r²SCAN+U run on FeLa2NiO6 [Pmma] (remark: the magnetic order is undecided) finished: maximum on-site magnetic moment = 3.75 μ_B, μ0M = 0.59 T, modulus of the electron spin polarization P(EF) = 100 %, E(lowest non-FM order) − E(FM) = 4 meV per magnetic atom
PBE run on cubic NiO finished: average volume per atom = 9.2 A^3/atom; vs lab value: volume 9.11 Å³/atom (diffraction)
r²SCAN+D4 run on As2I4·H2O [P1] finished: density = 4.03 g cm⁻³, ΔE vs. competing phases = 58 meV per atom
r2SCAN run on B4IrW [Pmmn], treated as non-magnetic finished: density = 12.44 g cm⁻³, E_coh = 6.91 eV/atom, N(EF) = 0.31 per eV per atom
HSE06 run on Ga2H7Na [R-3c] finished: calculated bandgap energy = 5.39 eV
r²SCAN+U run on CoKMn2O6 [C2/m] finished: formation energy per atom = -1.81 eV/atom
PBEsol+DMFT at 600 K, paramagnetic run on FeNiO5P [C2/c], double counting: following, kelvin: 600 finished: energy gap from paramagnetic DMFT = 4.4 eV, max. long-lived local moment mz (DMFT, PM phase) = 4.7 μ_B, largest single-axis instantaneous local moment from dynamical mean-field theory = 4.77 μ_B
PBE run on FeCoP [P4/nmm] finished: net magnetization = 0.64 μ_B/atom
r²SCAN+rVV10 run on Cl2H2O4S [Cm] finished: density = 2.19 g cm⁻³, ΔE vs. competing phases = 140 meV per atom, E_coh = 3.28 eV/atom
r²SCAN+U run on CrO6Pt2 [C2/m] (remark: the magnetic order is undecided) finished: maximum on-site magnetic moment = 2.09 μ_B, μ0M = 0.24 T, modulus of the electron spin polarization P(EF) = 86 %, E(lowest non-FM order) − E(FM) = 1 meV per magnetic atom
r2SCAN run on CuSi2P3 [Cmc21], no spin finished: density = 3.30 g cm⁻³, E_coh = 4.16 eV/atom
HSE06 run on Au3Cs3P2 [R-3m] finished: calculated bandgap energy = 1.80 eV